First-principles data

hybrid DFT (HSE06) run on Ca2Sn3O8 (C2/m) finished: calculated Eg = 4.32 eV
hybrid DFT (HSE06) run on urea phase I (CH4ON2) finished: calculated Eg = 6.65 eV; vs measured: optical gap = 6.18 eV (optical data)
G0W0 with spin-orbit coupling run on anti-K2NiF4-type Ca4Sb2O finished: calculated Eg = 1.98 eV
hybrid DFT (HSE06) run on Mg3(BO3)F3 (P63/m) finished: calculated Eg = 7.66 eV
hybrid DFT (HSE06) run on β-ScO(OH) finished: calculated Eg = 6.32 eV
hybrid DFT (HSE06) run on monticellite (CaMgSiO4) finished: calculated Eg = 6.53 eV
DFT (r2SCAN) run on CaGe4O9 (C2) finished: calculated Eg = 2.93 eV
hybrid DFT (HSE06) run on Ca5Al2Si3O14 (P1) finished: calculated Eg = 5.83 eV